r2SCAN predicts that Al2Si2O7 (space group P21/m) has a hole mass (harmonic mean over directions) of 1.945 m_e.
rVV10 predicts that COS (space group R3m) (pressurized to 6 GPa) has a computed band gap of 3.76 eV.
r2SCAN predicts that ZrRh6Ga (space group P4/mmm) has a volume of 14.6 Å³/atom.
Experimentally, CaSe (NaCl type, Fm-3m) has a band gap of 3.85 eV (single crystal, 2 K, indirect, X conduction band to Gamma valence band). DD-RSH-CAM predicts that B2 CaSe has a computed band gap of 1.75 eV.
r2SCAN gives Hg3ZnS2Te2 (space group P3m1) a lattice constant a of 4.335 Å, a lattice constant c of 14.26 Å, a density of 7.059 g/cm³, a mean distance to the nearest neighbour of 2.554 Å, a shortest distance from Te to its first shell of neighbours of 2.656 Å and a longest distance from Te to its first shell of neighbours of 2.819 Å.
r2SCAN gives La6Al2NO (space group Fm-3m) a formation energy of -1.22 eV/atom.
CHGNet 0.3.0 (machine-learned potential) predicts that Ca8Pd6CuAg (space group Fmm2) (-4.5% biaxial strain in the (100) plane) has an energy relative to the unstrained cell of 13.26 meV/atom and a mean in-plane stress, positive in tension of -2.034 GPa.
As measured, SnO2 (P42/mnm) has a volume of 11.92 Å³/atom (diffraction). PBEsol predicts that SnO2 (space group I4/m) has a volume of 15.2 Å³/atom.
MACE-MPA-0 (machine-learned potential) gives NdRh2Cd (space group Pmma) a bulk modulus of 67 GPa.
TASK gives BN (space group Fmm2) (+4.5% shear strain between [100] and [010]) a hole mass (harmonic mean over directions) of 0.899 m_e.
N12 gives FeCoSi (space group Pnma) a net magnetic moment of 0.22 μB/atom.
PBEsol gives Mn2Al (space group I4/mmm) (+0.5% biaxial strain in the (110) plane) a density of states within about 0.2 eV of the Fermi level of 0.873 states/eV per atom, a mean Fermi velocity of 2.196 10⁵ m/s, an energy relative to the unstrained cell of 0.765 meV/atom and a mean in-plane stress, positive in tension of 2.187 GPa.